Task: estimate the PBE result for a (101) slab of MnGa (~9 Å thick ({111} of the parent cubic lattice), outermost Ga replaced by Al).
Answer: mean nearest-neighbour (NN) spacing 2.623 Å, distance between the outermost atomic planes 6.809 Å and nearest-neighbor distance between a substituted site and the rest of the film 2.643 Å

Task: estimate the PBE result for a substitutional S impurity at the N site (S<sub>N</sub>) (4-fold site) in BaSiN<sub>2</sub> (P2<sub>1</sub>/c) (site fraction 1/16).
Answer: total magnetization of the cell 1 μB and largest on-site spin moment 0.089 μB

Q: What does LDA give for a neutral Al vacancy (11-fold site) in CoAuAl3 (P3m1) (30-atom cell)?
A: The mean outward relaxation of the nearest neighbours around the defect is -0.089 Å and the maximum change in position of a host atom is 0.398 Å.

Task: estimate the SevenNet-0 (machine-learned potential) result for Hf<sub>4</sub>CN<sub>3</sub> (C2/m).
Answer: minimum optical phonon frequency ω<sub>min</sub> at the Γ point (imaginary modes negative) 89.88 cm⁻¹

Task: estimate the AM05 result for the (001) surface of FeTi2S4 (C2/m) (5.1 Å film) (remark: doubtful).
Answer: near-Fermi-level density of states (DOS, window half-width ≈ 0.2 eV) 0.712 states/eV per atom

Q: What does LDA give for delta-tungsten mononitride(11-20) surface (P-6m2) (10.0 Å thick layer)?
A: The electron work function is 4.77 eV.
Experimentally, WN (phase not stated) has a work function of 5 eV (capacitor top electrode material).

Task: estimate the PBEsol result for Li<sub>2</sub>CuAgS<sub>2</sub> (P-4m2).
Answer: crystal density 4.435 g/cm³, mean nearest-neighbour (NN) spacing 2.450 Å, average nearest-neighbor distance around Cu (CN = 10) 2.673 Å and average nearest-neighbor distance around Ag (CN = 10) 2.740 Å

Q: What does LDA give for cubic indium monophosphide(1 1 0) surface (F-43m) (16.7 Å thick layer)?
A: The electron affinity is 4.17 eV.
Experiment gives it an electron affinity of 4.38 eV (single crystal, (110) face, photoelectric threshold minus gap).

Q: What does SevenNet-l3i5 (machine-learned potential) give for InGa<sub>5</sub>P<sub>3</sub>Sb<sub>3</sub> (Cm)?
A: The polycrystalline shear modulus in the Voigt-Reuss-Hill approximation is 27.71 GPa, the VRH Young's modulus is 70.56 GPa and the frequency of the highest optical mode at Γ in the computed cell is 335.5 cm⁻¹.

Task: estimate the HSE06 result for Pd2AsP3 (P1) (remark: doubtful: it includes the strain energy of another functional's geometry).
Answer: mixing enthalpy with respect to C2/c PdAs<sub>2</sub> and C2/c PdP<sub>2</sub> 17.88 meV per atom

Q: What does HSE06@PBE give for α-HGaO2 (Pnma)?
A: The calculated direct gap E<sub>g</sub>,dir is 5.423 eV.
When HGaO2 (Pnma) is measured, the band gap is 4.9 eV (nanostructure, UV-vis absorption).

Task: estimate the HSE06 result for the (1 1 0) face of calcium dihydride (CaH<sub>2</sub>) (Fm-3m) (17.1 Å thick layer).
Answer: electron affinity 1.81 eV

Q: What does PBEsol+D3(BJ) give for AlInB<sub>6</sub>N<sub>8</sub> (Cm) (remark: doubtful: it includes the strain energy of another functional's geometry)?
A: The formation energy from the elements is -1.05 eV/atom.

Q: What does PBE0@PBE give for the (10-10) surface of wurtzite CdS (P63mc) (18.2 Å film)?
A: The electron affinity is 4.17 eV.
When CdS (P63mc) is measured, the electron affinity is 4.5 eV.

Task: estimate the PBE+D3(BJ) result for a substitutional Pb impurity at the In site (Pb<sub>In</sub>) (site 4 of 6) in In<sub>6</sub>Ga<sub>2</sub>Se<sub>5</sub>S<sub>3</sub> (P3m1) (5.56% Pb doping).
Answer: lattice parameter a 3.927 Å, lattice constant c 32.48 Å, avg. dopant–NN distance (4 neighbors) 2.745 Å and relative variation of the volume per atom 0.897 %

Task: estimate the PBE+D3(BJ) result for Hf<sub>2</sub>ZrTiTe<sub>8</sub> (P2/m) (remark: doubtful: the average over energy may be far from the value at the Fermi level itself, and can even change the other way).
Answer: near-Fermi-level density of states (DOS, window half-width ≈ 0.4 eV) 0.348 states/eV per atom

Q: What does PBE give for the (111) surface of vacancy-ordered double perovskite Cs2SnCl6 (Fm-3m) (12.4 Å film)?
A: The electron affinity is 4.08 eV.

Q: What does r2SCAN+rVV10 give for TiIrSi<sub>2</sub>(0 1 0) surface (Pmc2<sub>1</sub>) (9.3 Å thick layer) (remark: doubtful: it includes the strain energy of another functional's geometry)?
A: The γ<sub>surf</sub> is 1.92 J/m².

Q: What does PBE give for a neutral vacant N site (Va<sub>N</sub>) (next to 1 Ru and 3 W) in RuWN<sub>2</sub> (P3m1) (36-site supercell)?
A: The near-Fermi-level density of states (DOS, window half-width ≈ 0.4 eV) is 0.631 states/eV per atom.

Q: What does HSE06 give for Sc<sub>2</sub>SbAsSe<sub>4</sub>Te<sub>2</sub> (Pm) (remark: doubtful: it includes the strain energy of another functional's geometry)?
A: The mixing enthalpy with respect to R3m ScSbSe<sub>2</sub>Te and R3m ScAsSe<sub>2</sub>Te is -1.973 meV per atom.

Q: What does PBE give for ilmenite-type cadmium metastannate (remark: doubtful: it includes the strain energy of another functional's geometry)?
A: The formation energy from the elements is -1.42 eV/atom.

Q: What does PBEsol give for a neutral O vacancy (site 3 of 3) in NaLiTaNbO6 (C2) (30-atom cell)?
A: The calculated widest band gap in the vicinity of the Fermi level is 2.707 eV and the calculated occupied-unoccupied gap is 0.995 eV.

Task: estimate the HSE06@PBE result for the (1 1 0) face of stannous sulfide (SnS) (Pnma) (9.4 Å thick layer).
Answer: electron affinity 4.18 eV
In experiments on SnS (Pnma), the electron affinity is 3.65 eV (single crystal, 300 K, XPS and IPES).

Task: estimate the r²SCAN result for neutral antisite Al on the B sublattice (Al<sub>B</sub>) in MoAlB MAB phase (30-site supercell).
Answer: maximum change in position of a host atom 0.176 Å